Computed values

Crystal	Symmetry	Case	Functional	Remark	Formation energy [eV/atom]	experiment
CsCl-type VRu	-	-	rVV10	doubtful: it includes the strain energy of another functional's geometry	-0.20	-
rhombohedral BiLaO₃	R3c	-	MACE-MPA-0 (machine-learned potential)	-	-2.47	-
CaCuSb	P63/mmc	-	GGA-PBEsol	-	-0.68	-
AlIn3O4	Amm2	-	GGA-PBEsol	-	-1.67	-
ZrNb2MoS8	Pmm2	-	r2SCAN+D3(BJ)	-	-1.28	-
orthorhombic Ba₂Sb₂O₇	Cmcm	-	MACE-MPA-0 (machine-learned potential)	-	-2.11	-
rhombohedral Ti₃NiS₆	R3̄	-	PET-OMat-S (machine-learned potential)	-	-1.19	-
monoclinic Co₃Ni₂O₈	C2/m	-	r2SCAN+rVV10	doubtful: it includes the strain energy of another functional's geometry	-1.21	-
Al2InSb3	Cmc21	-	r2SCAN meta-GGA	-	-0.24	-
BaSrIr2	Pmc21	-	r2SCAN meta-GGA	-	-0.32	-
V4InAlC2	P-6m2	-	r2SCAN meta-GGA	-	-0.53	-
PtV2S6	C2/m	sheet, 1 layer	rVV10	-	-0.67	-
C40 TiSi₂	-	-	GGA-PBEsol	-	-0.66	TiSi2 (Fddd): formation enthalpy = -170.9 kJ/mol (powder, high-temperature calorimetry)
Mg2Cd3Se3Te2	R3m	-	HSE06 hybrid DFT	-	-0.91	-
monoclinic HfNb₂WC₄	Cm	-	r2SCAN meta-GGA	-	-0.61	-
triclinic Ba₂IrBiO₆	P1̄	-	DFT-LDA	doubtful: it includes the strain energy of another functional's geometry	-2.16	-
rhombohedral TiZrTaSe₆	R3	sheet, 1 ML	vdW-DF-cx	doubtful: it includes the strain energy of another functional's geometry	-1.04	-
Co7Pd4Ni5	Pmm2	-	SCAN+rVV10	doubtful: it includes the strain energy of another functional's geometry	0.05	-
Ti3AlCu12	Fmm2	-	r2SCAN meta-GGA	-	-0.11	-
Mo2Se3S	P-1	-	HSE06+D3(BJ)	-	-0.64	-
monoclinic Nb₂TeSeS₂	Pm	-	PET-MAD-S 1.6 (machine-learned potential)	doubtful: it includes the strain energy of another functional's geometry	-0.98	-
orthorhombic Mn₆Fe₃Co₂Ge	Cmmm	-	PET-OMat-S (machine-learned potential)	-	-0.03	-
CaAlSiO4F	C2/c	-	r2SCAN meta-GGA	-	-3.44	formation enthalpy = -2728 kJ/mol (298.15 K, thermodynamic retrieval using the calorimetric entropy)
monoclinic Zn₃Mo₂O₉	P2₁/m	-	MS1	doubtful: it includes the strain energy of another functional's geometry	-1.79	-